{"compound": "TbTlSe₂", "space_group": "R-3m, rhombohedral", "method": "v2-sregTM", "magnetic moment [μB per atom]": 1.5}
{"compound": "Ba₅LaO₆", "space_group": "C2/m, monoclinic", "system": "neutral Ba vacancy (site 1 of 3), supercell of 36 atoms", "method": "DFT-r2SCAN", "average outward breathing displacement of the defect's nearest neighbours [Å]": 0.246, "largest displacement of a host atom [Å]": 0.293}
{"compound": "TiCrAlC (11-20)", "space_group": "P-6m2, hexagonal", "system": "4.4 Å thick", "method": "DFT (LDA)", "electronic DOS in a window of about ±0.2 eV centered on the Fermi energy [states/eV per atom]": 0.610}
{"compound": "Mg₄ZnSTe₃Se", "space_group": "P1, triclinic", "method": "r²SCAN+rVV10", "volume per atom [Å3/atom]": 28}
{"compound": "Y₂Pt₄NiGa₃", "space_group": "C222, orthorhombic", "system": "Pt-site Au (site 2 of 3), 1 out of 12", "method": "DFT-r2SCAN", "electronic DOS in a window of about ±0.4 eV centered on the Fermi energy [states/eV per atom]": 0.525}
{"compound": "CrFe4Rh", "space_group": "F-43m", "system": "neutral Rh vacancy, 24-atom cell", "method": "DFT-PBEsol", "remark": "doubtful", "electronic DOS in a window of about ±0.4 eV centered on the Fermi energy [states/eV per atom]": 0.994, "near-EF spin polarization [%]": 2.18, "total spin magnetic moment of the cell [μ_B]": 21.27, "largest on-site spin moment [μ_B]": 2.262}
{"compound": "MgHg3Zn2Te6", "space_group": "P3m1", "method": "DFT-r2SCAN", "calculated largest eigenvalue gap in the neighborhood of the Fermi level [eV]": 0.254, "calculated energy of the lowest unoccupied state relative to the highest occupied state [eV]": 0.254}
{"compound": "InTeI", "space_group": "C2/m, monoclinic", "system": "neutral In vacancy, 36-atom supercell, elemental reference states", "method": "vdW-DF-cx", "remark": "doubtful: it includes the strain energy of another functional's geometry", "E_f [eV]": 2.7}
{"compound": "FeCo₄Ni₈", "space_group": "C2/m, monoclinic", "method": "PET-OMat-S (machine-learned potential)", "remark": "without LO-TO splitting", "maximum zone-center phonon frequency (no LO-TO splitting) [cm-1]": 278}
{"compound": "K₂CaSnO₄", "space_group": "P2/m, monoclinic", "system": "neutral K vacancy (site 2 of 2), supercell of 32 atoms", "method": "DFT-HSE06", "calculated largest eigenvalue gap in the neighborhood of the Fermi level [eV]": 3.248, "calculated energy of the lowest unoccupied state relative to the highest occupied state [eV]": 0.256, "total spin magnetic moment of the cell [μ_B]": 1, "largest on-site spin moment [μ_B]": 0.174}
{"compound": "YScCu2", "space_group": "P4/mmm", "method": "DFT-PBEsol", "formation energy per atom [eV per atom]": -0.2}
{"compound": "Zr₂NbPd (110)", "space_group": "P4/mmm, tetragonal", "system": "4.7 Å thick", "method": "r²SCAN+SOC", "remark": "doubtful", "electronic DOS in a window of about ±0.2 eV centered on the Fermi energy [states/eV per atom]": 1.221}
{"compound": "imiterite (Ag₂HgS₂)", "system": "(010) facet, 11.8 Å thick", "method": "DFT-r2SCAN", "ionization potential [eV]": 5.6}
{"compound": "In₇GaAs₈", "space_group": "P2, monoclinic", "system": "As-site Si (site 4 of 4), 1 out of 16", "method": "DFT-r2SCAN", "calculated largest eigenvalue gap in the neighborhood of the Fermi level [eV]": 0.201, "calculated energy of the lowest unoccupied state relative to the highest occupied state [eV]": 0.000}
{"compound": "FrGaP", "space_group": "Immm, orthorhombic", "method": "DFT-r2SCAN", "a [Å]": 3.867, "b [Å]": 9.754, "c-axis lattice parameter [Å]": 10.97}
{"compound": "TiRu6Al5", "space_group": "C2/m", "system": "Cd substituting for Al (site 1 of 3), 1 in 15", "method": "DFT-PBEsol", "electronic DOS in a window of about ±0.4 eV centered on the Fermi energy [states/eV per atom]": 0.772}
{"compound": "ZrSn₂O₆", "space_group": "P-31m, trigonal", "system": "Zr-site Sc, 1 out of 6", "method": "DSH", "remark": "doubtful: the k-mesh, or the interpolation on it, may be too coarse", "calculated largest eigenvalue gap in the neighborhood of the Fermi level [eV]": 4.937, "calculated energy of the lowest unoccupied state relative to the highest occupied state [eV]": 0.755}
{"compound": "Ca2Ti3O8", "space_group": "C2/m", "method": "SevenNet-l3i5+D3(BJ) (machine-learned potential)", "volume per atom [Å3/atom]": 12}
{"compound": "RuCoNi₂Al₄", "space_group": "P4/mmm, tetragonal", "system": "neutral Al vacancy, 32-atom supercell, elemental reference states", "method": "DFT-r2SCAN", "E_f [eV]": 3.4}
{"compound": "CoPtGe4", "space_group": "R-3m", "system": "Ga substituting for Pt, 1 in 4", "method": "DFT-PBEsol", "electronic DOS in a window of about ±0.4 eV centered on the Fermi energy [states/eV per atom]": 0.391}
{"compound": "TiO₂-II", "space_group": "Pbcn, orthorhombic", "system": "Ti-site Hf, 1 out of 16", "method": "DFT-HSE06", "calculated largest eigenvalue gap in the neighborhood of the Fermi level [eV]": 4.249, "calculated energy of the lowest unoccupied state relative to the highest occupied state [eV]": 4.249, "experimental value": "TiO2 (Pbcn): band gap 3.18 eV (powder, nanostructure, valence-loss EELS and UV-VIS diffuse reflectance)"}
{"compound": "MgHfZrZn (110)", "space_group": "P4mm, tetragonal", "system": "6.5 Å thick", "method": "DFT-HSE06", "remark": "doubtful: it includes the strain energy of another functional's geometry", "γ_surf [J/m2]": 1.6}
{"compound": "ScTeI", "space_group": "Pmmn, orthorhombic", "system": "sheet, layer count 3", "method": "rVV10", "E_vac − E_CBM [eV]": 4.7}
{"compound": "Hf3Au5", "space_group": "P4/mmm", "system": "(110) surface, 9.9 Å film", "method": "r²SCAN+rVV10", "electronic DOS in a window of about ±0.2 eV centered on the Fermi energy [states/eV per atom]": 0.426}
{"compound": "HfNb₅C₄", "space_group": "P-1, triclinic", "system": "neutral C vacancy (next to 1 Hf and 5 Nb), 30-atom supercell, elemental reference states", "method": "DFT-PBEsol", "remark": "doubtful: it relaxed to a cell whose proportions differ from the given one's by over 8%", "E_f [eV]": 2.7}
{"compound": "Lu5ScRu4Al2", "space_group": "I4/mmm", "method": "OFR2", "remark": "doubtful: it includes the strain energy of another functional's geometry", "mixing energy relative to Sc₃Ru₂Al and Lu₃Ru₂Al in the P4/mmm structure [meV atom⁻¹]": 12.12}
{"compound": "Pd₇GaAs₂Te₂", "space_group": "I4/mmm, tetragonal", "system": "Te-site Se, 1 out of 4", "method": "DFT-r2SCAN", "substitutional energy [eV]": 0.2}
{"compound": "IrCo₅", "space_group": "P-62m, hexagonal", "method": "DFT-HSE06", "calculated band-gap energy [eV]": 0.0}
{"compound": "InGaTe", "system": "(11-20) film, with a thickness of about 8 Å", "method": "DFT-HSE06", "remark": "doubtful: this k-mesh is coarse for a metal", "vacuum work function [eV]": 3.9}
{"compound": "Sr₃Au₄Cu₂ (001)", "space_group": "C2/m, monoclinic", "system": "8.4 Å thick", "method": "DFT-r2SCAN", "γ_surf [J/m2]": 0.6}
{"compound": "Pt₂Pd₁₃", "space_group": "P-1, triclinic", "method": "DFT-r2SCAN", "electronic DOS in a window of about ±0.4 eV centered on the Fermi energy [states/eV per atom]": 1.673}
{"compound": "AsS₂", "system": "neutral As antisite on the S site (next to 1 S) in a sheet, supercell of 30 atoms", "method": "DFT-PBEsol", "out-of-plane distance between the outermost atoms [Å]": 3.038, "largest displacement of a host atom [Å]": 0.190}